Computed values

orthorhombic MoPd3 (space group Pmmn, No. 59)
functional: HISS
V/N: 15 Å³/atom

tetragonal NbO8YZr2 (space group I-4, No. 82)
functional: r2SCAN meta-GGA
remark: doubtful
hole conductivity effective mass (directional harmonic mean): 1.911 m₀

rhombohedral Al4In3Sb7 (space group R3m, No. 160)
functional: BLYP
hole conductivity effective mass (directional harmonic mean): 0.080 m₀

cubic LaRhTe (space group F-43m, No. 216)
functional: DFT (PBEsol)
remark: without LO-TO splitting
highest optical phonon frequency at Γ: 157 cm^-1

Au2SnCuIn2 (space group P-4m2)
functional: SevenNet-l3i5 (machine-learned potential)
remark: without LO-TO splitting
highest optical phonon frequency at Γ: 131 cm^-1

trigonal S4Se2Ti2Zr (space group P3m1, No. 156), under biaxial strain of -1% in the (0001) plane
functional: rVV10
V/N: 21 Å³/atom

SrPdAg4 (space group P-6m2)
functional: SCAN+rVV10
electronic DOS in a window of about ±0.2 eV centered on the Fermi energy: 0.269 states/eV per atom

rhombohedral BaN2Zr (space group R-3m, No. 166)
functional: DFT (PBEsol)
compression modulus: 150 GPa

cubic AlGaNiZn (space group F-43m, No. 216)
functional: PBEsol+DMFT
largest screened d-shell local moment in the paramagnetic phase: 0.035 μB
max. d-shell μ_inst: 0.951 μB
quasiparticle mass renormalisation: 1.091

trigonal As3I4PTe4 (space group P3m1, No. 156)
functional: LDA+SOC
remark: doubtful: it includes the strain energy of another functional's geometry
formation energy referenced to the P3m1 phases of TeAsI and TePI: 1.418 meV per atom

tetragonal AuRhZr (space group I4mm, No. 107)
functional: DFT (PBEsol)
V/N: 17 Å³/atom

monoclinic Na4Ni3Pd3 (space group Cm, No. 8)
functional: r2SCAN meta-GGA
remark: doubtful
enthalpy of formation: 0.2 eV atom⁻¹

hcp Ag (space group P63/mmc), +2% biaxial strain in the (11-20) plane
functional: DFT (PBEsol)
electronic DOS in a window of about ±0.2 eV centered on the Fermi energy: 0.282 states/eV per atom
average band velocity magnitude at EF: 13.43 10⁵ m/s
strain-induced change in total energy: 7.924 meV per atom
average in-plane normal stress (+ tensile, − compressive): 3.808 GPa

Ba2ScSbO6 (space group Fm-3m), +1.5% biaxial strain in the (001) plane
functional: N12
low-frequency dielectric constant: 25
expt.: unstrained Ba2ScSbO6 (tetragonal): static permittivity = 24.3 (at 1 MHz)

Nb2Cu3 (space group Immm)
functional: DFT-LDA
remark: doubtful: it includes the strain energy of another functional's geometry
enthalpy of formation: 0.1 eV atom⁻¹

monoclinic O4WZn (space group P2/c, No. 13)
functional: r2SCAN meta-GGA
remark: without LO-TO splitting
highest optical phonon frequency at Γ: 901 cm^-1
expt.: highest zone-centre phonon = 908 cm⁻¹ (wolframite, monoclinic, powder, 300 K, Raman scattering)

cubic NbTi (space group Fd-3m, No. 227)
functional: r2SCAN meta-GGA
volumetric mass density: 6.660 g/cm³
average nearest-neighbor distance ⟨dNN⟩: 2.836 angstrom
unit-cell parameter a: 6.548 angstrom
⟨dNN⟩ (Ti site, 8-fold coordination): 2.836 angstrom

tetragonal I5In2K3 (space group I4/mmm, No. 139)
functional: PET-OMat-S (machine-learned potential)
enthalpy of formation: -1.2 eV atom⁻¹

monoclinic Cd2MgSeTe2 (space group Cm, No. 8)
functional: r2SCAN+rVV10
theoretical direct band gap: 1.496 eV

1T-HfS2, shear strain of +3.6% between the [1-100] and [11-20] directions
functional: PET-OMat-S+D3(BJ) (machine-learned potential)
strain-induced change in total energy: 4.794 meV per atom
stress in shear: 2.004 GPa

rhombohedral As2SiZn (space group R3m, No. 160), at 1.5 GPa
functional: DFT (PBEsol)
theoretical band gap: 0.0 eV
expt.: As2SiZn (chalcopyrite, I-42d) at ambient pressure: band gap = 1.7 eV (298 K)

orthorhombic Mo2PdSi3 (space group Amm2, No. 38)
functional: MS1
enthalpy of formation: 0.0 eV atom⁻¹

rhombohedral Au3KNa2PSb (space group R3m, No. 160), under biaxial strain of +1.6% in the (0001) plane
functional: HSE06 hybrid DFT
theoretical direct band gap: 1.038 eV
strain-induced change in total energy: 1.774 meV per atom
average in-plane normal stress (+ tensile, − compressive): 0.667 GPa

ilmenite-type CdO3Sn, under uniaxial strain of +1.5% in the [11-20] direction, other dimensions fixed
functional: DFT (PBEsol)
remark: without LO-TO splitting
highest optical phonon frequency at Γ: 584 cm^-1